Formula	Space group	System	Theory	Remark	Cell volume per atom [Å3/atom]	experimental value
C20H16Br2	P-1	at 1.5 GPa	r2SCAN+D3(BJ)+SOC	-	9	C20H16Br2 (P-1) at ambient pressure: volume = 10.60 Å³/atom (133 K, diffraction)
HfSiO4	I41/amd	-0.5% biaxial strain in the (001) plane	MACE-MPA-0 (machine-learned potential)	-	11	unstrained HfSiO4 (I41/amd): volume = 10.73 Å³/atom (diffraction)
La2NiPtO6	P2_1/c, no. 14	AFM, alternating (001) planes	r²SCAN	-	12	-
CaRuCuSi2	F222	F222 order	r²SCAN	-	16	-
cubic K2SnBr6	Fm-3m, no. 225	-	PBEsol	-	32	-
AgInSeTe	R3m, no. 160	(0001) plane strained biaxially by +1.2%	r²SCAN	-	32	-
C10H8N2	P2_1/c, no. 14	under an applied pressure of 3 GPa	rVV10	-	9	C10H8N2 (P21/c) at ambient pressure: volume = 10.67 Å³/atom (100 K, diffraction)
Cd2Sn2STe3	P4mm, no. 99	-	PBEsol	-	27	-
BaMgZn2	R3m, no. 160	+2% uniaxial deformation along [0001]	PBEsol	-	27	-
La2AsPO8	I-4, no. 82	+2% uniaxial deformation along [100]	PET-OMAD-S (machine-learned potential)	doubtful: the cells may differ in a second way, such as a distortion that only some of them made, so their differences needn't come from the stated change	13	-
Ti2Pd5Cu	I4/mmm, no. 139	-	MACE-MPA-0 (machine-learned potential)	-	15	-
KNbO3	Amm2, no. 38	under an applied pressure of 7.5 GPa	PBEsol	-	12	KNbO3 (Amm2) at ambient pressure: volume = 12.94 Å³/atom (diffraction)
FeNiLi2	P4mm, no. 99	-	PET-OMat-S (machine-learned potential)	-	13	-
NaAlW2O8	P-3m1, no. 164	-	PBEsol	-	14	-
cubic Laves phase ScNi2	-	-	AM05	-	13	volume = 13.72 Å³/atom (diffraction)
V5Pd	C2/m, no. 12	-	MEAM (force field)	doubtful: it relaxed to a cell whose proportions differ from the given one's by over 8%	14	-
Pb2CoTeO6	R-3	+2.4% uniaxial strain along [0001]	HSE06	-	13	unstrained Pb2CoTeO6 (Fm-3m): volume = 12.82 Å³/atom (diffraction)
La6FeBi2	P-62m	-	PET-OMat-S (machine-learned potential)	-	32	-
Pt4Ni3PdAu4In4	I4mm, no. 107	-	PBEsol	-	16	-
HfTi2MoC2N2	C2, no. 5	Imm2 ordering	PBEsol	-	10	-
PtNiCu3Al5	P4mm, no. 99	-	r2SCAN+rVV10	-	13	-
TlMgSbBr6	P312, no. 149	under an applied pressure of 2 GPa	HSE06	-	32	-
Hg2C	Fm-3m, no. 225	-	PBEsol	-	17	-
Ba2CaReO6	I4/m, no. 87	-	PET-OMat-S (machine-learned potential)	-	15	volume = 14.56 Å³/atom (diffraction)
Hf5Zn3	P4/mmm, no. 123	(001) plane strained biaxially by -3%	MACE-MPA-0 (machine-learned potential)	-	19	-
Nb2V2PdIn	Cmm2, no. 35	-2.4% uniaxial deformation along [010]	PBEsol	-	16	-
AuSn	Cmmm	-	PET-MAD-S 1.6 (machine-learned potential)	doubtful	22	AuSn (P63/mmc): volume = 22.35 Å³/atom (diffraction)
C18H10Cl2O2S2	P-1, no. 2	-	rVV10	-	11	volume = 11.20 Å³/atom (130 K, diffraction)
MgCdGe2As4	C2, no. 5	I-4 ordering	HSE06	-	25	-
KNaNb2O6	Amm2	-	HSE06	-	13	-
Mn3Ga4	Immm, no. 71	-	PBEsol	-	14	-
V6CuTeSe	P-6	-	r2SCAN+SOC	-	15	-